Simulation summary

1. TlInTe5 (I-4): SCAN mean atomic volume 35.7 Å³/atom
2. AuGe2 (Fm-3m, No. 225): PET-MAD-S 1.6 (machine-learned potential) mean atomic volume 20.5 Å³/atom
3. SrPbTiSnO6 (F-43m, No. 216): revPBE mean atomic volume 13.5 Å³/atom
4. ordered Mg0.4Zn0.6O (C2/m, No. 12): rigid-ion Morse (force field) mean atomic volume 9.2 Å³/atom
5. scheelite-type AgReO4: MACE-MPA-0 (machine-learned potential) (remark: doubtful: it relaxed to a cell whose proportions differ from the given one's by over 8%) mean atomic volume 15.8 Å³/atom [measured: volume 14.18 Å³/atom (297 K, diffraction)]
6. Nb4Ta2C3 (C2/m, No. 12): PET-OMat-S (machine-learned potential) mean atomic volume 14.2 Å³/atom
7. tetragonal BaTiO3: PBEsol+U mean atomic volume 12.8 Å³/atom [measured: volume 12.81 Å³/atom (298 K, diffraction)]
8. wurtzite GaP (P63mc): GGA-PBE mean atomic volume 20.8 Å³/atom [measured: GaP (F-43m): volume 20.24 Å³/atom (diffraction)]
9. In2GaAlSb3As (Amm2, No. 38): GGA-PBEsol mean atomic volume 30.0 Å³/atom
10. AlH3 (Fd-3m): revPBE+D3(BJ) mean atomic volume 11.2 Å³/atom [measured: AlH3 (Pnnm): volume 9.52 Å³/atom (293 K, diffraction)]
11. InBN2 (P3m1, No. 156): PET-MAD-S 1.6 (machine-learned potential) mean atomic volume 10.5 Å³/atom
12. In2CS (R3m, No. 160): GGA-PBEsol mean atomic volume 20.6 Å³/atom
13. ordered InP0.5Sb0.5 (R3m, No. 160): SevenNet-0 (machine-learned potential) mean atomic volume 31.4 Å³/atom
14. Sb2MnFeO6 (R3, No. 146): PET-OMat-S (machine-learned potential) (remark: not the ground state) mean atomic volume 13.6 Å³/atom
15. CaMgSiCO6 (R3): MACE-MPA-0 (machine-learned potential) mean atomic volume 12.0 Å³/atom
16. MgCdZn2Te4 (Pmm2): GGA-PBE mean atomic volume 32.3 Å³/atom
17. ZrNCl (R-3m, No. 166): r2SCAN+D3(BJ) mean atomic volume 17.2 Å³/atom [measured: volume 17.29 Å³/atom (diffraction)]
18. AgInW2O8 (P2/c, No. 13): r²SCAN mean atomic volume 12.6 Å³/atom [measured: volume 12.95 Å³/atom (diffraction)]
19. Zn2SSe (R3m): RPBE mean atomic volume 23.3 Å³/atom
20. InGaAl3As5 (Cm, No. 8): GFN1-xTB (tight binding) mean atomic volume 22.8 Å³/atom
21. Nb2W4Ta (Fmm2, No. 42): GGA-PBE mean atomic volume 16.9 Å³/atom
22. ZrSiS (P4/nmm, No. 129): LDA mean atomic volume 16.2 Å³/atom [measured: volume 16.95 Å³/atom (diffraction)]
23. MnZnCoGaN (Pmmm, No. 47): GGA-PBE mean atomic volume 12.1 Å³/atom
24. L12 NbZn3 (Pm-3m): GGA-PBE mean atomic volume 15.2 Å³/atom [measured: volume 15.22 Å³/atom (diffraction)]
25. TaNbN (P1): GGA-PBEsol mean atomic volume 13.1 Å³/atom
26. BaCaZrTiO6 (F-43m, No. 216): LDA+U mean atomic volume 12.8 Å³/atom
27. pyrite-type PdAs2: MACE-MPA-0 (machine-learned potential) mean atomic volume 18.8 Å³/atom [measured: volume 17.87 Å³/atom (diffraction)]
28. Mo2WVS8 (Pmm2): r2SCAN+D3(BJ) mean atomic volume 17.6 Å³/atom
29. Mg3ZnSi4N8 (P1, No. 1): PET-OMAD-S (machine-learned potential) mean atomic volume 10.6 Å³/atom
30. InGaSe2 (P3m1): PBE+D3(BJ) mean atomic volume 26.7 Å³/atom
31. CsCaBrCl2 (P4/mmm, No. 123): GGA-PBE mean atomic volume 34.6 Å³/atom
32. Na2MnCl4 (Pbam, No. 55): CHGNet 0.3.0 (machine-learned potential) mean atomic volume 23.2 Å³/atom [measured: volume 22.66 Å³/atom (diffraction)]